DFT results

formula  symmetry  case  observed  method  remark  result
MgPd3  Pm-3m  same cell size and shape as MgPb3  -  PET-OMat-S (machine-learned potential)  -  C11 -10.71 GPa; C12 -15.07 GPa; C44 -3.65 GPa
hexagonal diamond silicon  P63/mmc  uniaxial strain ε = +0.5% along [1-100]  unstrained Si (4-layer polytype, P63/mmc): highest zone-centre phonon 516 cm⁻¹ (powder, Raman at room temperature)  PET-OMat-S (machine-learned potential)  without LO-TO splitting  top zone-centre optical mode 505 1/cm
CdHgTe2  P-4m2  -  -  DFT-PBEsol  -  minimum optical phonon frequency ω_min at the Γ point (imaginary modes negative) 25.57 1/cm
GeBi2Te4  -  sheet, +1% biaxial strain in its plane  -  hybrid DFT (HSE06)  -  calculated smallest direct gap 0.799 eV
PtSnMoS6  P3m1  -  -  rev-vdW-DF2  -  formation energy per atom -0.52 eV per atom
L12 Pt3Zn  Pm-3m  -  -  BLYP  -  calculated bandgap energy 0.00 eV
RbMgCoF6  Imma  -  -  DFT (r2SCAN)  -  largest local spin magnetic moment μ_spin 3.230 Bohr magnetons
SnGeSe4  -  two-dimensional (2D) nanosheet, -1.2% in-plane biaxial strain  -  DFT-PBE  doubtful: the gap is so narrow that the bands may be inverted  electron band mass 0.37 m_0
In3Ga2AlP6  P3m1  -  -  HSE06@PBE  -  calculated smallest direct gap 1.428 eV
ZrTa2Si2Ge  Cmmm  at 15 gigapascals  -  DFT (r2SCAN)  -  atomic volume 15.4 Å3/atom
Mg2ZnO3  P-3m1  -1% equibiaxial strain in (11-20)  -  DFT-PBEsol  -  cell length a 2.979 Å; cell parameter along the c axis 7.235 Å; calculated density 4.800 g cm⁻³; mean nearest-neighbor separation 2.086 Å; minimum first-shell coordination distance d_min of Mg 2.078 Å; longest Mg bond length in the first coordination shell 2.110 Å
AgPbF6  P-1  -  -  DFT (LDA)  doubtful: it relaxed to a cell whose proportions differ from the given one's by over 8%  density of electronic states g(E) within roughly 0.2 eV on either side of the Fermi level 0.776 states/eV per atom
Mg3ZnF8  Pmmm  -  -  DFT-PBE  doubtful  hole conductivity effective mass (directional harmonic mean) 2.956 m_0
ScZn2Se3F  P-6m2  at 4 gigapascals  -  DFT (r2SCAN)  -  atomic volume 16.9 Å3/atom
B2 ruthenium aluminide  -  -  volume 13.39 Å³/atom (diffraction)  DFT-PBEsol  -  atomic volume 13.2 Å3/atom
zinc blende cadmium telluride  -  +1.5% biaxial strain parallel to (001), zero out-of-plane strain  -  DFT (r2SCAN)  -  mean nearest-neighbor separation 2.868 Å; minimum first-shell coordination distance d_min of Te 2.868 Å; longest Te bond length in the first coordination shell 2.868 Å
CuGe2Zn3O6  P4mm  -  -  rev-vdW-DF2  -  calculated density 5.008 g cm⁻³; mean nearest-neighbor separation 2.033 Å; cell length a 3.866 Å; cell parameter along the c axis 11.11 Å; mean Zn-site bond distance (CN = 4) 2.001 Å
InAlBN3  P3m1  -  -  MACE-MPA-0 (machine-learned potential)  -  C11 -6640 GPa; C12 6998 GPa; C13 95.01 GPa; C33 387.3 GPa; C44 -124.9 GPa
Fe3CoPt4Ni4  Pmm2  -  -  EAM (force field)  -  bulk modulus B 189 GPa
SnGeSeTe  R3m  uniaxial strain ε = +1% along [0001]  -  DFT (LDA)  -  minimum optical phonon frequency ω_min at the Γ point (imaginary modes negative) 72.15 1/cm
zirconium(IV) nitride (Zr3N4)  I-43d  -  Zr3N4 (cubic Th3P4 type, I-43d): band gap 1.6 eV (direct; spectroscopy combined with theory, soft X-ray spectroscopy)  HSE06@PBE  -  calculated bandgap energy 2.73 eV
NiCo9Al2  P-3m1  at 2.5 gigapascals  -  DFT-PBEsol  -  cell length a 3.918 Å; cell parameter along the c axis 9.628 Å; calculated density 8.342 g cm⁻³; mean nearest-neighbor separation 2.375 Å; mean Co-site bond distance (CN = 8) 2.403 Å
FeYAsS  P4/nmm  ferromagnetic configuration  -  hybrid DFT (HSE06)  -  calculated bandgap energy 0.00 eV
rock-salt InAs  Fm-3m  +0.8% biaxial strain in the (111) plane  unstrained InAs (zincblende, F-43m): density 5.69 g/cm³ (300 K)  DFT (r2SCAN)  -  cell length a 5.703 Å; calculated density 6.796 g cm⁻³; mean nearest-neighbor separation 2.851 Å; minimum first-shell coordination distance d_min of In 2.851 Å; longest In bond length in the first coordination shell 2.851 Å; strain component in the direction normal to (111) -0.765 %
Zr2Ti3N5  R-3m  +2% uniaxial strain along [1-100]  -  DFT-PBE  -  atomic volume 10.7 Å3/atom
InGaAl2P4  P-4m2  -  -  DFT-PBE  -  bulk modulus B 75 GPa
Al4HfZrC5  R3m  +3% biaxial strain parallel to (0001), zero out-of-plane strain  -  DFT (r2SCAN)  -  mean nearest-neighbor separation 2.119 Å; minimum first-shell coordination distance d_min of Zr 2.406 Å; longest Zr bond length in the first coordination shell 2.416 Å
RuRhCo6  Pmm2  applied [010]–[001] shear of +1.8%  -  DFT-PBEsol  -  mean nearest-neighbor separation 2.432 Å; minimum first-shell coordination distance d_min of Ru 2.520 Å; longest Ru bond length in the first coordination shell 2.560 Å
WMoSe4  P21/m  uniaxial strain ε = +2.4% along [100]  -  r2SCAN+rVV10  -  atomic volume 21.5 Å3/atom
L10 AuNi  -  -  -  EAM (force field)  doubtful: it relaxed to a cell whose proportions differ from the given one's by over 8%  C44 67.36 GPa; ν_H 0.382
rock salt sodium hydride  -  -0.5% equibiaxial strain in (001)  -  SCAN  -  strain energy 0.198 meV atom⁻¹; mean in-plane stress σ_∥ (positive = tensile) -0.294 GPa
La3AlO6  R-3  -  -  SevenNet-0 (machine-learned potential)  -  polycrystalline shear modulus in the Voigt-Reuss-Hill approximation 37.28 GPa; Young's modulus (Voigt–Reuss–Hill average) 101.2 GPa; C11 197.8 GPa; C12 97.18 GPa; C13 93.66 GPa; C33 127.7 GPa